LiVSi2O6 (C2/c): theory against experiment

Volume. Calculations give 10.45 Å³/atom with r2SCAN, 10.5 Å³/atom with HSE06, 10.3 Å³/atom with r2SCANh, 10.39 Å³/atom with r2SCAN+U, 10.65 Å³/atom with PBE, 10.3 Å³/atom with PBEsol, 10.28 Å³/atom with r2SCAN+D3(BJ), 10.9 Å³/atom with SevenNet-0 (machine-learned potential), 10.88 Å³/atom with CHGNet 0.3.0 (machine-learned potential), 10.83 Å³/atom with PBE+U and 10.29 Å³/atom with r2SCAN+U+rVV10. Experiment gives 10.33 Å³/atom (293 K, diffraction), 10.33 Å³/atom (diffraction), 10.33 Å³/atom (diffraction) and 10.33 Å³/atom (293 K, diffraction).

Néel temperature. Calculations give 20 K with r2SCAN+U. Measurements give 24 K (by nuclear magnetic resonance, on a powder).